Zr5Sn4 (P63/mcm) / a learned potential, at 300 K with vibrations, on a structure that the potential relaxed and DFT didn't / V(300 K) from an ML potential including phonons: 21.94 Å³/atom
CsSnIBr2 (Pmc21) / r²SCAN+rVV10 / lowest optical phonon frequency: 15 cm⁻¹ / top of the phonon spectrum at Γ with the LO–TO correction applied: 161 cm⁻¹ / frequency of Cs vibrating in phase with its periodic images: 45 cm⁻¹
NaMgN (P4/nmm) / HSE06 / calculated minimum direct band gap: 1.78 eV
CaAu2Zn3 (P6/mmm) / r2SCAN / volumetric mass density: 9.53 g cm⁻³ / formation energy ΔEcp relative to the most competing phases: 5 meV per atom / atomization energy per atom: 2.70 eV atom⁻¹ / electronic density of states at the Fermi level N(EF): 0.36 per eV per atom
FePS (P21/c) / r2SCAN / κL,max/κL,min (r2SCAN, 300 K): 1.1 / lowest directional κL at 300 K (r2SCAN): 61.92 W/(m K) / mean relative phonon linewidth at 300 K (r2SCAN): 0.1 % / κL along the highest-κ direction at 300 K (r2SCAN, BTE): 66.30 W/(m K) / r2SCAN BTE mean free path Λ50 at 50% thermal conductivity accumulation at 300 K: 76.8 nm / Tr(κL)/3 of the isotopically pure material at 300 K (BTE, r2SCAN functional): 67.63 W/(m K)
NaOsAlH6 (R3) / r2SCAN / E_f: -0.15 eV atom⁻¹
AuInTe2 (I-42d) / r²SCAN+rVV10 / E_f: -0.24 eV atom⁻¹
disodium peroxide (Pa-3) / r²SCAN+rVV10 / lowest optical phonon frequency at Γ: -111 cm⁻¹ / top of the phonon spectrum at Γ with the LO–TO correction applied: 892 cm⁻¹
AgAuS (Cmcm) / r2SCAN / static dielectric constant ε0: 19.1
silver orthovanadate (Pmn21) / r2SCAN / magnetization M: 0.00 Bohr magnetons per atom
Hf2GeN2I4 (Amm2) / r²SCAN+D4 / magnetization M: 0.00 Bohr magnetons per atom
Rb2SiH6 (Fm-3m) / G0W0 with spin-orbit coupling / calculated energy band gap: 4.85 eV
TiNb8C8 (P-31m) / PBEsol / volume per atom: 11.5 Å³/atom
YNiPO (P4/nmm) / r2SCAN / magnetization M: 0.00 Bohr magnetons per atom
anatase titanium(IV) oxide / r²SCAN with independent particles and G0W0's gap, at 315 nm / Δn at 315 nm (for hν < direct Eg): 0.203 / n at 315 nm (for ħω < direct Eg): 2.84
calcium gallium sulfide (I-4) / r2SCAN / volume per atom: 23.2 Å³/atom [observed: CaGa2S4 (P21/c): volume = 22.55 Å³/atom (270 K, diffraction)]
BaB2S4 (I422), temperature: 300 / Boltzmann equation in PET-MAD, on a structure that the potential relaxed and DFT didn't / mean LTC at 300 K (phonon Boltzmann equation, machine-learned force field): 9.75 W/(m K) / lattice thermal conductivity along the most conductive direction at 300 K from the Boltzmann transport equation with a machine-learned potential: 23.17 W/(m K) / min. principal κL (300 K, BTE, MLIP): 3.04 W/(m K) / ratio of maximum to minimum directional lattice thermal conductivity at 300 K from the Boltzmann transport equation with a machine learning interatomic potential: 7.62 / isotopically pure mean κL at 300 K (MLIP, BTE): 10.11 W/(m K) / average phonon linewidth-to-frequency ratio at 300 K from the Boltzmann transport equation with a machine-learned interatomic potential: 1.7 %
sodium tetrahydridogallate (P31c) / r²SCAN+rVV10 / magnetization M: 0.00 Bohr magnetons per atom
HfTiInC (P63mc) / r²SCAN+rVV10 / magnetization M: 0.00 Bohr magnetons per atom
CaMgSn (Pnma) / r2SCAN / calculated energy band gap: 0.00 eV
ThNi2Si2 (I4/mmm), compare: structure / LDA against the same structure / E − E_ref (LDA, ref: lower-energy structure in the trial report): 23 meV per atom
NaLiHg2Sb2 (P-4m2) / r2SCAN / magnetization M: 0.00 Bohr magnetons per atom
LiBa2CuH6 (Fm-3m) / HSE06 / volume per atom: 12.4 Å³/atom
La5Y (P63/mmc) / r2SCAN / volumetric mass density: 5.94 g cm⁻³ / atomization energy per atom: 3.94 eV atom⁻¹